- hexagonal TaMoN₂ (tantalum molybdenum nitride) (space group P6₃/mmc, no. 194): DFT (PBE) theoretical VBM–CBM gap 0.0 eV
- trigonal SrMg₂Sb₂ (strontium magnesium antimonide) (space group P-3m1, no. 164): GW (G0W0@PBE) theoretical VBM–CBM gap 1.5 eV
- AgAl (space group P213): DFT (r2SCAN) theoretical VBM–CBM gap 0.0 eV
- fluorite CdF2 (space group Fm-3m), +0.8% biaxial strain in the (001) plane: GW (G0W0@PBE) theoretical VBM–CBM gap 5.4 eV; vs measured: unstrained CdF2 (Fm-3m): band gap 8.0 eV (approximate)
- Si2GeSn (space group Pmm2), +1.5% biaxial strain in the (001) plane: PBE0 (remark: doubtful: the step to a band edge, which was taken from another method's bands, may not hold here) theoretical VBM–CBM gap 1.3 eV
- Nb2VCN2 (space group I4mm): DFT (r2SCAN) theoretical VBM–CBM gap 0.0 eV
- wurtzite cadmium monosulfide (space group P6₃mc, no. 186), at 4.5 gigapascals: HSE06@PBE theoretical VBM–CBM gap 2.3 eV; vs measured: CdS (wurtzite, P63mc) at ambient pressure: band gap 2.5 eV (bulk)
- antifluorite dimagnesium stannide, at 2 gigapascals: revPBE theoretical VBM–CBM gap 0.0 eV; vs measured: Mg2Sn (antifluorite, Fm-3m) at ambient pressure: band gap 0.21 eV (298 K)
- orthorhombic OsS₂ (osmium(IV) sulfide) (space group Pnnm, no. 58): PBE0 theoretical VBM–CBM gap 1.6 eV; vs measured: OsS2 (Pa-3): optical gap 2.0 eV (300 K, direct)
- fluorite-type strontium dichloride (space group Fm-3m, no. 225): hybrid DFT (HSE06) theoretical VBM–CBM gap 6.7 eV; vs measured: band gap 7.5 eV (Cl K and L2)
- rhombohedral sodium azide, at 10 gigapascals: mBJ theoretical VBM–CBM gap 4.8 eV
- cubic CsK₂Sb (caesium potassium antimonide) (space group Fm-3m, no. 225), at 6 gigapascals: LDA (VWN) theoretical VBM–CBM gap 1.2 eV; vs measured: CsK2Sb (cubic, Fm-3m): band gap 1.0 eV (p-type photocathode)
- tetragonal PtS (platinous sulfide) (space group P4₂/mmc, no. 131): GW (G0W0@PBE) theoretical VBM–CBM gap 1.2 eV; vs measured: optical gap 0.8 eV (298 K)
- trigonal In₂AlAs₃ (indium aluminum arsenide) (space group P3m1, no. 156), in the In₂AlSb₃ lattice: PBE0 (remark: doubtful: the run may have ended in a false, metastable or unconverged electronic or spin state) theoretical VBM–CBM gap 0.6 eV
- trigonal AlBP₂ (space group P3m1, no. 156), under uniaxial strain of +1.5% in the [1-100] direction: hybrid DFT (HSE06) theoretical VBM–CBM gap 1.0 eV
- B1 rubidium bromide: DFT (LDA) theoretical VBM–CBM gap 4.3 eV; vs measured: band gap 7.4 eV (rocksalt)
- antifluorite dipotassium telluride: PBE0 theoretical VBM–CBM gap 3.7 eV
- AlAs (aluminium arsenide), under uniaxial strain of +0.75% in the [111] direction: hybrid DFT (HSE06) theoretical VBM–CBM gap 2.1 eV; vs measured: unstrained AlAs (zincblende, F-43m): band gap 2.23 eV (0 K)
- AlSb (aluminium antimonide): GLLB-SC theoretical VBM–CBM gap 2.0 eV; vs measured: band gap 1.6 eV (sphalerite, 298 K)
- rock-salt calcium monosulfide: PBE0 theoretical VBM–CBM gap 4.0 eV; vs measured: band gap 4.43 eV
- cubic boron monoarsenide (space group F-43m, no. 216): hybrid DFT (HSE06) theoretical VBM–CBM gap 1.9 eV; vs measured: band gap 1.82 eV (zincblende)
- cubic KF (potassium fluoride) (space group Fm-3m, no. 225), (001)-plane biaxial strain: -1.5%: DFT (PBEsol) theoretical VBM–CBM gap 6.2 eV; vs measured: unstrained KF (rock-salt, Fm-3m): band gap 11.0 eV (approximate)
- NaLi2Sb (space group Fm-3m), at 5 GPa: WC theoretical VBM–CBM gap 0.8 eV
- 3C-carborundum (space group F-43m, no. 216): DFT (r2SCAN) theoretical VBM–CBM gap 1.7 eV; vs measured: band gap 2.2 eV (3C, 298 K)